{"compound": "ordered Mg₀.₆Zn₀.₄O", "space_group": "R-3m", "system": "+1.6% equibiaxial strain in (0001)", "method": "r2SCAN meta-GGA", "lattice constant a [Å]": 3.042, "lattice constant c [Å]": 36.23, "density [g/cm³]": 4.869, "mean distance to the nearest neighbour [Å]": 2.121, "shortest distance from O to its first shell of neighbours [Å]": 2.111, "longest distance from O to its first shell of neighbours [Å]": 2.153}
{"compound": "L10 IrMn", "space_group": "P4/mmm", "system": "+0.75% uniaxial strain along [001]", "method": "r2SCAN meta-GGA", "lattice constant a [Å]": 2.755, "lattice constant c [Å]": 3.609, "density [g/cm³]": 14.99, "mean distance to the nearest neighbour [Å]": 2.655, "shortest distance from Mn to its first shell of neighbours [Å]": 2.655, "longest distance from Mn to its first shell of neighbours [Å]": 2.755, "measured": "unstrained IrMn (P4/mmm): a = 2.726, c = 3.643 Å (diffraction)"}
{"compound": "SiS₂", "space_group": "P2₁/c", "method": "r2SCAN+D3(BJ)", "lattice constant a [Å]": 6.191, "lattice constant b [Å]": 7.801, "lattice constant c [Å]": 5.840, "density [g/cm³]": 2.237, "mean distance to the nearest neighbour [Å]": 2.128, "β of the conventional cell [°]": 103.9, "measured": "SiS2 (Ibam): density = 2020 kg/m³ (298 K)"}
{"compound": "SbSeCl", "space_group": "C2/m", "method": "r2SCAN+D3(BJ)", "lattice constant a [Å]": 6.917, "lattice constant b [Å]": 3.995, "lattice constant c [Å]": 12.45, "density [g/cm³]": 4.640, "mean distance to the nearest neighbour [Å]": 2.803, "mean distance from Cl to its 3 nearest neighbours [Å]": 2.855}
{"compound": "ordered Cd₀.₂₅Zn₀.₇₅O", "space_group": "P-4m2", "system": "[001] axis strained uniaxially by +1%", "method": "HSE06 hybrid DFT", "lattice constant a [Å]": 3.291, "lattice constant c [Å]": 9.547, "density [g/cm³]": 5.984, "mean distance to the nearest neighbour [Å]": 2.011, "shortest distance from Zn to its first shell of neighbours [Å]": 1.987, "longest distance from Zn to its first shell of neighbours [Å]": 1.988}
{"compound": "TaVCu₆Zn₄", "space_group": "I4/mmm", "method": "r2SCAN meta-GGA", "lattice constant a [Å]": 3.756, "lattice constant c [Å]": 21.82, "density [g/cm³]": 9.438, "mean distance to the nearest neighbour [Å]": 2.586, "shortest distance from Cu to its first shell of neighbours [Å]": 2.570, "longest distance from Cu to its first shell of neighbours [Å]": 2.696}
{"compound": "RbKAuAs", "space_group": "Ama2", "system": "at 3 GPa", "method": "r2SCAN meta-GGA", "lattice constant a [Å]": 6.043, "lattice constant b [Å]": 7.568, "lattice constant c [Å]": 9.826, "density [g/cm³]": 5.860, "mean distance to the nearest neighbour [Å]": 2.912, "shortest distance from Au to its first shell of neighbours [Å]": 2.494}
{"compound": "Ga4P3Sb", "space_group": "R3m", "method": "r2SCAN meta-GGA", "lattice constant a [Å]": 3.973, "lattice constant c [Å]": 39.08, "density [g/cm³]": 4.604, "mean distance to the nearest neighbour [Å]": 2.388}
{"compound": "wakefieldite (YVO₄)", "system": "-3% equibiaxial strain in (001)", "method": "r2SCAN meta-GGA", "lattice constant a [Å]": 6.915, "lattice constant c [Å]": 6.405, "density [g/cm³]": 4.421, "mean distance to the nearest neighbour [Å]": 1.785, "shortest distance from Y to its first shell of neighbours [Å]": 2.224, "longest distance from Y to its first shell of neighbours [Å]": 2.463, "measured": "unstrained YVO4 (I41/amd): a = 7.12, c = 6.289 Å (diffraction), density = 4.22 g/cm³ (298 K)"}
{"compound": "Ti2Pt2GeSi", "space_group": "R3m", "method": "HSE06 hybrid DFT", "lattice constant a [Å]": 4.164, "lattice constant c [Å]": 40.82, "density [g/cm³]": 9.537, "mean distance to the nearest neighbour [Å]": 2.536}
{"compound": "Ba₃In₂As₃P", "space_group": "C2", "system": "under 4 GPa pressure", "method": "HSE06 hybrid DFT", "lattice constant a [Å]": 14.01, "lattice constant b [Å]": 10.85, "lattice constant c [Å]": 6.946, "density [g/cm³]": 5.644, "mean distance to the nearest neighbour [Å]": 2.765, "shortest distance from In to its first shell of neighbours [Å]": 2.539}
{"compound": "Na₂HgSnSSe₃", "space_group": "Cm", "method": "r2SCAN meta-GGA", "lattice constant a [Å]": 8.328, "lattice constant b [Å]": 8.452, "lattice constant c [Å]": 7.853, "density [g/cm³]": 4.426, "mean distance to the nearest neighbour [Å]": 2.565, "β of the conventional cell [°]": 120.6}
{"compound": "TaNb2Cr2Mo", "space_group": "Cmmm", "method": "r2SCAN meta-GGA", "lattice constant a [Å]": 3.170, "lattice constant b [Å]": 4.560, "lattice constant c [Å]": 12.80, "density [g/cm³]": 10.17, "mean distance to the nearest neighbour [Å]": 2.624, "shortest distance from Ta to its first shell of neighbours [Å]": 2.600}
{"compound": "TiOs", "space_group": "R-3m", "method": "DFT (PBEsol)", "lattice constant a [Å]": 4.328, "lattice constant c [Å]": 5.304, "density [g/cm³]": 13.79, "mean distance to the nearest neighbour [Å]": 2.650, "mean distance from Ti to its 8 nearest neighbours [Å]": 2.651}
{"compound": "SrAgZn₂Al", "space_group": "Imm2", "method": "r2SCAN meta-GGA", "lattice constant a [Å]": 4.355, "lattice constant b [Å]": 4.359, "lattice constant c [Å]": 11.12, "density [g/cm³]": 5.559, "mean distance to the nearest neighbour [Å]": 2.741}
{"compound": "NbPt", "space_group": "P4/mmm", "method": "r2SCAN meta-GGA", "lattice constant a [Å]": 2.803, "lattice constant c [Å]": 4.111, "density [g/cm³]": 14.81, "mean distance to the nearest neighbour [Å]": 2.803}
{"compound": "HfZr2TiO8", "space_group": "Pm", "system": "at 1.5 GPa", "method": "DFT (PBEsol)", "lattice constant a [Å]": 6.323, "lattice constant b [Å]": 3.935, "lattice constant c [Å]": 9.406, "density [g/cm³]": 3.809, "mean distance to the nearest neighbour [Å]": 1.924, "shortest distance from Hf to its first shell of neighbours [Å]": 1.938}
{"compound": "BeZn₃Se₂Te₂", "space_group": "Pmm2", "method": "r2SCAN meta-GGA", "lattice constant a [Å]": 4.078, "lattice constant b [Å]": 4.090, "lattice constant c [Å]": 11.55, "density [g/cm³]": 5.327, "mean distance to the nearest neighbour [Å]": 2.470, "shortest distance from Te to its first shell of neighbours [Å]": 2.461}
{"compound": "CaHfCu₄Al₂", "space_group": "P-6m2", "method": "r2SCAN meta-GGA", "lattice constant a [Å]": 4.232, "lattice constant c [Å]": 8.494, "density [g/cm³]": 6.637, "mean distance to the nearest neighbour [Å]": 2.583}
{"compound": "Ga3AlN3Sb", "space_group": "Cm", "system": "-2.4% biaxial strain in the (001) plane", "method": "r2SCAN meta-GGA", "lattice constant a [Å]": 6.894, "lattice constant b [Å]": 6.821, "lattice constant c [Å]": 5.915, "density [g/cm³]": 5.823, "mean distance to the nearest neighbour [Å]": 2.021, "shortest distance from Sb to its first shell of neighbours [Å]": 2.431}
{"compound": "Cu₂PSe₄", "space_group": "I-42m", "method": "r2SCAN meta-GGA", "lattice constant a [Å]": 5.669, "lattice constant c [Å]": 9.805, "density [g/cm³]": 4.995, "mean distance to the nearest neighbour [Å]": 2.281}
{"compound": "MgZn₂As₂", "space_group": "C2/m", "method": "DFT (PBEsol)", "lattice constant a [Å]": 6.983, "lattice constant b [Å]": 4.035, "lattice constant c [Å]": 6.651, "density [g/cm³]": 5.404, "mean distance to the nearest neighbour [Å]": 2.563, "mean distance from As to its 7 nearest neighbours [Å]": 2.646}
{"compound": "WC-type VN", "space_group": "P-6m2", "method": "r2SCAN meta-GGA", "lattice constant a [Å]": 2.731, "lattice constant c [Å]": 2.639, "density [g/cm³]": 6.326, "mean distance to the nearest neighbour [Å]": 2.056, "mean distance from V to its 6 nearest neighbours [Å]": 2.056, "measured": "VN (phase not stated): density = 6.13 g/cm³ (cubic)"}
{"compound": "In₄NP₂As", "space_group": "Cm", "method": "r2SCAN meta-GGA", "lattice constant a [Å]": 13.46, "lattice constant b [Å]": 4.046, "lattice constant c [Å]": 7.016, "density [g/cm³]": 5.394, "mean distance to the nearest neighbour [Å]": 2.376, "β of the conventional cell [°]": 100.5}